Cr3P2O8 (P-1) by r2SCAN+U (remark: without LO-TO splitting) -> highest zone-center phonon frequency 1110 cm-1
MgGa2SnO6 (magnesium gallium tin oxide) (R3) by r²SCAN (remark: without LO-TO splitting) -> highest zone-center phonon frequency 676 cm-1
Sc6SeO12 (R-3) by r²SCAN (remark: without LO-TO splitting) -> highest zone-center phonon frequency 722 cm-1
AlCrTiO6 (aluminum chromium titanium oxide) (P4_2nm) by r2SCAN+U (remark: has imaginary modes; without LO-TO splitting) -> highest zone-center phonon frequency 812 cm-1
NaInSe2 (sodium indium selenide) (R-3m) by r²SCAN (remark: without LO-TO splitting) -> highest zone-center phonon frequency 204 cm-1
Fe3Co4Ge2 (iron cobalt germanide) (P-3m1) by r²SCAN (remark: without LO-TO splitting) -> highest zone-center phonon frequency 283 cm-1
NiCu2SiS4 (Fmm2) by r²SCAN (remark: without LO-TO splitting) -> highest zone-center phonon frequency 491 cm-1
NiV2O10P2 (P2_1/c) by r2SCAN+U (remark: without LO-TO splitting) -> highest zone-center phonon frequency 1146 cm-1
Sn2GeF8 (C2/m) by r2SCAN+rVV10 (remark: has imaginary modes; without LO-TO splitting) -> highest zone-center phonon frequency 614 cm-1
YTa3O9 (yttrium tantalum oxide) (P2_1/m) by r²SCAN (remark: has imaginary modes; without LO-TO splitting) -> highest zone-center phonon frequency 961 cm-1
ZnY6Ge2S14 (P3) by r²SCAN (remark: without LO-TO splitting) -> highest zone-center phonon frequency 422 cm-1
intermetallic Ca2MgBi2 (Cmc2_1) by r2SCAN+rVV10 (remark: without LO-TO splitting) -> highest zone-center phonon frequency 255 cm-1
alpha-Ta5Si3 (I4/mcm) by r²SCAN (remark: without LO-TO splitting) -> highest zone-center phonon frequency 408 cm-1
delafossite CoCuO2 by r2SCAN+U (remark: without LO-TO splitting) -> highest zone-center phonon frequency 741 cm-1
cubic TiC by r²SCAN (remark: without LO-TO splitting) -> highest zone-center phonon frequency 511 cm-1
BaCa(BO3)F (Cm) by r²SCAN (remark: without LO-TO splitting) -> highest zone-center phonon frequency 1293 cm-1
1T-PtS2 by r2SCAN+rVV10 (remark: without LO-TO splitting) -> highest zone-center phonon frequency 344 cm-1; vs experiment: PtS2 (P-3m1): highest zone-centre phonon = 343 cm⁻¹ (film, Raman)
intermetallic Y5Pt3 (P6_3/mcm) by r²SCAN (remark: has imaginary modes; without LO-TO splitting) -> highest zone-center phonon frequency 221 cm-1
SnP3O9 (P-6c2) by r²SCAN (remark: has imaginary modes; without LO-TO splitting) -> highest zone-center phonon frequency 1182 cm-1
ordered Mg0.4Cd0.2Zn0.4Se (Imm2) by r2SCAN+rVV10 (remark: without LO-TO splitting) -> highest zone-center phonon frequency 312 cm-1
InTe (indium telluride) (R-3m) by r2SCAN+rVV10 (remark: without LO-TO splitting) -> highest zone-center phonon frequency 206 cm-1
intermetallic Hf6Ru7Ga16 (Fm-3m) by r²SCAN (remark: has imaginary modes; without LO-TO splitting) -> highest zone-center phonon frequency 272 cm-1
La4N2S3 (C2/m) by r2SCAN+rVV10 (remark: without LO-TO splitting) -> highest zone-center phonon frequency 566 cm-1
Sr2MgIrO6 (strontium magnesium iridium oxide) (I4/m) by r²SCAN (remark: without LO-TO splitting) -> highest zone-center phonon frequency 790 cm-1